When NbRh2Al (space group Fm-3m) is calculated with r2SCAN+rVV10, the formation enthalpy is -0.69 eV per atom.

We ran GGA-PBEsol on Rb2SnCd2Te4 (space group C2/m) (at the lattice parameters of Rb2SnZn2Te4) (remark: without LO-TO splitting) and found that its highest phonon wavenumber at q = 0 (without LO–TO splitting) is 167 cm^-1.

Measurements on WSi2 (I4/mmm) find a highest zone-centre phonon of 450 cm⁻¹ (film, Raman scattering). We ran PET-MAD-S 1.6 (machine-learned potential) on C40 WSi2 (uniaxial strain ∥ [11-20]: -0.8%) (remark: without LO-TO splitting) and found that its highest phonon wavenumber at q = 0 (without LO–TO splitting) is 431 cm^-1.

When TaPt2S3Te2Se (space group Cm) is calculated with r2SCAN+D3(BJ)+SOC (remark: doubtful: it includes the strain energy of another functional's geometry), the formation enthalpy is -0.55 eV per atom.

When Bi3SbSe2Te4 (space group R3m) (uniaxial strain ∥ [1-100]: -1.5%) is calculated with rVV10 (remark: without LO-TO splitting), the highest phonon wavenumber at q = 0 (without LO–TO splitting) is 161 cm^-1.

In experiments on unstrained ZnS (sphalerite, F-43m), the band gap is 3.6 eV (at Γ). When ZnS (space group P3m1) (-1.5% equibiaxial strain in (10-10), other strain components zero) is calculated with HSE, the calculated smallest valence-to-conduction band gap at the same k-point is 3.450 eV, the elastic strain energy is 5.084 meV per atom and the average in-plane normal stress (+ tensile, − compressive) is -2.802 GPa.

We ran GGA-PBEsol on BaPbF6 (space group R-3m) (at the lattice parameters of BaMoF6) and found that its lowest zone-centre optic mode frequency (negative when imaginary) is -83.49 cm^-1.

We ran GFN1-xTB (tight binding) on InGa3AlN5 (space group R3m) (remark: without LO-TO splitting) and found that its highest phonon wavenumber at q = 0 (without LO–TO splitting) is 520 cm^-1.

When HfLiZn (space group P-6m2) is calculated with GGA-PBEsol (remark: without LO-TO splitting), the highest phonon wavenumber at q = 0 (without LO–TO splitting) is 433 cm^-1.

When Cu4ZrTe4 (space group I-42m) is calculated with GGA-PBEsol, the formation enthalpy is -0.28 eV per atom.

When SrGaAlSe4 (space group P4/nbm) is calculated with MS-PBEl, the cell volume per atom is 28.0 Å³ per atom.

We ran PBEsol+D3(BJ) on double perovskite Ba2CdWO6 (space group Fm-3m) and found that its lowest zone-centre optic mode frequency (negative when imaginary) is -106.2 cm^-1, its direction-averaged optical dielectric constant is 4.887, its directionally averaged long-wavelength refractive index is 2.211 and its birefringence n∥ − n⊥ relative to the optic axis is 0.000.

We ran r²SCAN on alpha-VIr (space group Cmmm) (uniaxial strain ∥ [010]: -1.2%) and found that its distance from Ir to its farthest first-shell neighbor is 2.923 Å and its avg. transverse strain εT is 0.396 %.

When TiPdGe (space group F-43m) is calculated with PBEsol+DMFT, the calculated energy band gap is 0.57 eV.

When CaFeO3 (space group Pm-3m) (at the lattice parameters of BaFeO3) is calculated with LDA (VWN), the calculated energy band gap is 0.00 eV.

When ScIrCoGa (space group F-43m) is calculated with BEEF-vdW, the lowest zone-centre optic mode frequency (negative when imaginary) is 167.3 cm^-1.

We ran HSE on MnP-type PdSi (-3.6% equibiaxial strain in (100), other strain components zero) and found that its lowest zone-centre optic mode frequency (negative when imaginary) is 107.8 cm^-1.

When ordered CaS0.25Se0.75 (space group P4/mmm) is calculated with HSE, the calculated smallest valence-to-conduction band gap at the same k-point is 3.101 eV.

When V3MoS5Se3 (space group P3m1) is calculated with PBEsol+SOC, the electronic density of states near the Fermi level (within about 0.4 eV) is 0.411 states/eV per atom, the maximum atom-resolved spin moment is 0.747 μB and the magnitude of the largest atomic orbital magnetic moment is 0.008 μB.

We ran HSE on hexagonal FeGe (space group P6/mmm) (-1.2% uniaxial strain along [1-100]) and found that its lowest zone-centre optic mode frequency (negative when imaginary) is 95.90 cm^-1.

We ran GAM on Y4P3Se (space group I4/mmm) and found that its electronic density of states near the Fermi level (within about 0.2 eV) is 0.214 states/eV per atom.

We ran r²SCAN on IrRhZnGa (space group F-43m) and found that its unit cell dimension a is 5.997 Å, its ρ is 13.25 g/cm^3 and its average distance from each atom to its closest neighbor is 2.597 Å.

When Cs3RbAg2P2 (space group Pm) is calculated with r²SCAN, the formation enthalpy is -0.42 eV per atom.

When TiTaW4 (space group Cmmm) is calculated with optB86b-vdW, the calculated energy band gap is 0.00 eV.

When Zr2SnS2Se4 (space group P3m1) (uniaxial strain ∥ [11-20]: +1.2%) is calculated with LDA, the elastic strain energy is 1.120 meV per atom and the longitudinal stress in uniaxial tension (+) or compression (−) is 1.331 GPa.

Experiment gives NaYO2 (C2/c) a volume of 13.62 Å³/atom (diffraction). When NaYO2 (space group I41/amd) is calculated with PET-OMat-S (machine-learned potential), the cell volume per atom is 13.8 Å³ per atom.

We ran PET-MAD-S 1.6 (machine-learned potential) on Sc2TiN2 (space group R-3m) (remark: without LO-TO splitting) and found that its highest phonon wavenumber at q = 0 (without LO–TO splitting) is 538 cm^-1.

When InGaAl2Sb4 (space group I-4) is calculated with LDA, the calculated energy band gap is 0.43 eV.

We ran HSE03 on ordered Sn0.125Si0.875 (space group I-42m) (under biaxial strain of -2% in the (001) plane) and found that its calculated energy band gap is 0.64 eV.

We ran r2SCAN-L on Ti3W3Ge2Si (space group P-62m) and found that its formation enthalpy is -0.35 eV per atom.

As measured, SrO (Fm-3m) has a = 5.14 Å (rock salt, 298 K) and a density of 5.1 g/cm³ (rock-salt). When NaCl-type SrO is calculated with r²SCAN, the unit cell dimension a is 5.160 Å, the ρ is 5.010 g/cm^3, the average distance from each atom to its closest neighbor is 2.580 Å and the Sr–neighbour distance averaged over the 6 closest atoms is 2.580 Å.

When Al3InN2PAs (space group Cm) is calculated with GGA-PBEsol, the cell volume per atom is 16.3 Å³ per atom.